First-principles data

DFT-LDA run on pyrite-type GeN2, substitutional As impurity at the N site, 1/16 substitution finished: calculated widest gap near the Fermi level = 1.262 eV, calculated gap between filled and empty levels = 1.262 eV
HSE06 hybrid DFT run on chalcopyrite CuInS2 (I-42d, No. 122), substitutional B impurity at the In site, 1/8 substitution finished: calculated widest gap near the Fermi level = 1.488 eV, calculated gap between filled and empty levels = 1.488 eV; vs experiment: undoped CuInS2 (chalcopyrite, I-42d): band gap 1.54 eV
HSE06 hybrid DFT run on Cd2Hg2SeTe3 (Pmm2, No. 25) finished: calculated widest gap near the Fermi level = 0.627 eV, calculated gap between filled and empty levels = 0.627 eV
r2SCAN+SOC run on ZnGePAs (I2_12_12_1, No. 24), substitutional S impurity at the P site, 1/8 substitution finished: calculated widest gap near the Fermi level = 0.659 eV, calculated gap between filled and empty levels = 0.000 eV
GW (G0W0 from PBE) run on chalcopyrite CuGaSe2, substitutional Na impurity at the Cu site, 1/8 substitution finished: calculated widest gap near the Fermi level = 0.748 eV, calculated gap between filled and empty levels = 0.748 eV; vs experiment: undoped CuGaSe2 (chalcopyrite, I-42d): band gap 1.73 eV (low temperature)
DFT (PBEsol) run on AgTlI2 (I4/mcm) finished: calculated widest gap near the Fermi level = 1.223 eV, calculated gap between filled and empty levels = 1.223 eV
HLE16 run on cadmium zinc oxide CdZn5O6 (C2/m, No. 12) finished: calculated widest gap near the Fermi level = 2.022 eV, calculated gap between filled and empty levels = 2.022 eV
GFN1-xTB (tight binding) run on Sn2Si5CGe6 (P1), Al substituting for Sn (site 1 of 2), 1 in 6 finished: calculated widest gap near the Fermi level = 0.223 eV, calculated gap between filled and empty levels = 0.000 eV
r2SCANh run on barium zirconium iron oxide Ba3ZrFe2O9 (P-3m1, No. 164), substitutional Ca impurity at the Ba site (site 2 of 2), 1/9 substitution (remark: doubtful: the cells may differ in a second way, such as a distortion that only some of them made, so their differences needn't come from the stated change) finished: calculated widest gap near the Fermi level = 1.122 eV, calculated gap between filled and empty levels = 1.122 eV, largest spin moment on one atom = 3.943 μB
r2SCAN meta-GGA run on rubidium silver hafnium sulfide Rb2Ag2HfS4 (C222, No. 21), substitutional Nb impurity at the Hf site, 1/4 substitution finished: calculated widest gap near the Fermi level = 1.805 eV, calculated gap between filled and empty levels = 0.369 eV
r2SCAN+rVV10 run on lead titanium oxide Pb2Ti3O8 (P-1, No. 2) finished: calculated widest gap near the Fermi level = 1.888 eV, calculated gap between filled and empty levels = 1.888 eV
DD-PBE0 run on Cs2SnCl4Br2 (I4/mmm, No. 139) finished: calculated widest gap near the Fermi level = 5.141 eV, calculated gap between filled and empty levels = 5.141 eV
DSH run on RbTlClBr (P4/mmm, No. 123) finished: calculated widest gap near the Fermi level = 5.011 eV, calculated gap between filled and empty levels = 5.011 eV
HISS run on monoclinic GdNbO4, substitutional Re impurity at the Nb site, 1/4 substitution (remark: doubtful) finished: calculated widest gap near the Fermi level = 3.149 eV; vs experiment: GdNbO4 (C2/c): optical gap 4.93 eV (from a fit that allows for excitons, at an unstated temperature, by diffuse reflectance, on a powder)
r2SCAN meta-GGA run on Ga3As2Sb (P-4m2, No. 115), neutral Sb-on-As antisite defect (site 3 of 3), cell size N_atoms = 24 finished: calculated widest gap near the Fermi level = 0.426 eV, calculated gap between filled and empty levels = 0.426 eV
GW (G0W0 from r2SCAN) run on magnesium gallium tin oxide Mg3Ga2SnO8 (Cm, No. 8), neutral O vacancy (site 2 of 8), cell size N_atoms = 28 finished: calculated widest gap near the Fermi level = 2.645 eV, calculated gap between filled and empty levels = 2.645 eV
N12 run on thallium tin gallium fluoride TlSnGaF6 (P3, No. 143) finished: calculated widest gap near the Fermi level = 4.506 eV, calculated gap between filled and empty levels = 4.506 eV
HSE06 hybrid DFT run on indium gallium aluminum nitride InGa5Al2N8 (P-42m, No. 111), substitutional Si impurity at the Ga site (site 1 of 2), 1/10 substitution finished: calculated widest gap near the Fermi level = 2.998 eV, calculated gap between filled and empty levels = 0.000 eV
HSE06 hybrid DFT run on barium titanium sulfide BaTiS4 (C2/c, No. 15), substitutional Zr impurity at the Ti site, 1/8 substitution finished: calculated widest gap near the Fermi level = 2.353 eV, calculated gap between filled and empty levels = 2.353 eV
DD-r2SCANH run on calcium manganese oxide Ca2MnO4 (Cmce, No. 64), neutral O vacancy (6-fold site), cell size N_atoms = 28 (remark: not the ground state) finished: calculated widest gap near the Fermi level = 0.644 eV, calculated gap between filled and empty levels = 0.000 eV, net spin moment of the cell = 14 μB, largest spin moment on one atom = 3.515 μB
r2SCAN meta-GGA run on M'-GdTaO4, substitutional La impurity at the Gd site, 1/4 substitution finished: calculated widest gap near the Fermi level = 4.429 eV, calculated gap between filled and empty levels = 4.429 eV
RS-DDH run on CsRbTe (P4/nmm), neutral Rb vacancy, 24-atom cell (remark: doubtful: the k-mesh, or the interpolation on it, may be too coarse) finished: calculated widest gap near the Fermi level = 2.534 eV, calculated gap between filled and empty levels = 0.891 eV
HSE06+D3(BJ) run on AlGaN2 (P3m1), neutral Al vacancy (site 1 of 2), 32-atom cell (remark: doubtful) finished: calculated widest gap near the Fermi level = 1.329 eV
DFT-LDA run on gallium aluminum arsenide GaAl3As4 (R3m, No. 160) finished: calculated widest gap near the Fermi level = 1.075 eV, calculated gap between filled and empty levels = 1.075 eV; vs experiment: Ga0.25Al0.75As (alloy, F-43m): band gap 2.0 eV (300 K, indirect, Schottky barrier photoresponse)